DFT results

1. YCuMgS3 [Cmcm]: r2SCAN+rVV10 E_f -1.60 eV/atom
2. TlLuSe2 [R-3m]: DFT-HSE06 calculated energy gap 1.52 eV
3. RhSnS [P21/c]: DFT-PBE E_f -0.48 eV/atom
4. Na2FeO3 [Fdd2]: r2SCAN+U calculated energy gap 0.82 eV
5. Rb2SrTa2O7 [I4/mmm]: DFT-r2SCAN density ρ 6.74 g/cm³, decomposition energy (negative if stable) -65 meV atom⁻¹, cohesive energy per atom 6.24 eV/atom
6. kesterite-type Ag2ZnGeS4: DFT-r2SCAN magnetic moment 0.00 μ_B/atom
7. Nb5B12 [P6/mmm]: DFT-PBE magnetic moment 0.00 μ_B/atom
8. Pb2YCl7 [Cmc21]: r2SCAN+rVV10 E_f -1.93 eV/atom
9. NaAgBr4 [P21/c]: HSEsol calculated minimum direct band gap 1.48 eV, density ρ 4.17 g/cm³, decomposition energy (negative if stable) 83 meV atom⁻¹
10. Ta3Te2 [I4/mmm]: r2SCAN+rVV10 magnetic moment 0.00 μ_B/atom
11. KNaV2O6 [C2]: r2SCAN+U atomic volume 15.5 A^3/atom; vs measured: KNaV2O6 (C2/c): volume = 15.07 Å³/atom (296 K, diffraction)
12. He2FeSiF6 [I4/mmm]: r2SCAN+U density ρ 3.19 g/cm³, decomposition energy (negative if stable) 30 meV atom⁻¹
13. HfRuGe [P-62m]: DFT-r2SCAN E_f -0.79 eV/atom
14. Sc2Fe2Si2C [C2/m]: DFT-r2SCAN E_f -0.59 eV/atom
15. Tb2TaB6 [P6/mmm]: DFT-PBE E_f -0.66 eV/atom
16. Ca2MnAlO5 [Pnma]: r2SCAN+U atomic volume 12.0 A^3/atom; vs measured: Ca2MnAlO5 (Ima2): volume = 11.87 Å³/atom (diffraction)
17. BiTe (bismuth monotelluride) [P-3m1]: vdW-DF-cx ionisation energy of a free-standing layer 4.59 eV, vacuum level difference across the freestanding monolayer 0.00 eV, calculated ΔE_g (free-standing 1L − bulk) 0.00 eV, net magnetic moment per unit area of a freestanding monolayer 0 μB per nm², exfoliation energy 24.2 meV Å⁻²
18. RbV2NS2 [P4/mmm]: r2SCAN+rVV10 magnetic moment 0.00 μ_B/atom
19. KNaPdF6 [P4/nmm]: DFT-HSE06 calculated minimum direct band gap 4.30 eV
20. KPdF3 [Fd-3m]: DFT-r2SCAN atomic volume 16.9 A^3/atom
21. EuClF (europium fluorochloride) [P4/nmm]: PBE0 bandgap calculated with the PBE0 hybrid functional 3.87 eV
22. CsCr5Te4Se4 [C2/m]: DFT-r2SCAN density ρ 5.65 g/cm³, decomposition energy (negative if stable) 27 meV atom⁻¹, cohesive energy per atom 3.42 eV/atom, total DOS at the Fermi energy 0.17 per eV per atom
23. CsAgCoF6 [C2/c]: r2SCANh atomic volume 16.6 A^3/atom
24. SbIBr2Cl8 [P-1]: r2SCAN+D4 density ρ 3.17 g/cm³, decomposition energy (negative if stable) 59 meV atom⁻¹
25. La2MnNi3 [R-3m]: DFT-r2SCAN calculated energy gap 0.00 eV
26. C15 Laves phase TaV2: DFT-PBE density ρ 10.36 g/cm³, cohesive energy per atom 6.41 eV/atom, total DOS at the Fermi energy 1.80 per eV per atom
27. Li3VS4 [P-43m]: r2SCAN+rVV10 atomic volume 25.3 A^3/atom
28. Bi2O2Se (bismuth oxyselenide) [P-3m1]: DFT-r2SCAN calculated minimum direct band gap 2.14 eV
29. CsMnCrF6 [P4122]: r2SCAN+U density ρ 3.99 g/cm³, decomposition energy (negative if stable) 6 meV atom⁻¹; vs measured: CsMnCrF6 (cubic, Fd-3m): density = 4.086 g/cm³ (X-ray density)
30. Li2RhO3 [C2/m]: DFT-r2SCAN current spin polarization P (maximized over direction) 0.0 %, largest altermagnetic band splitting 0.00 eV, avg. altermagnetic splitting ΔE_avg 0.000 eV
31. Hf2SeS3 [P3m1]: DFT (LDA) calculated minimum direct band gap 1.18 eV
32. VO (vanadium monoxide) [P63/mmc]: r2SCANh site magnetic moment (max.) 2.09 μ_B, saturation magnetic polarisation J_s 0.00 T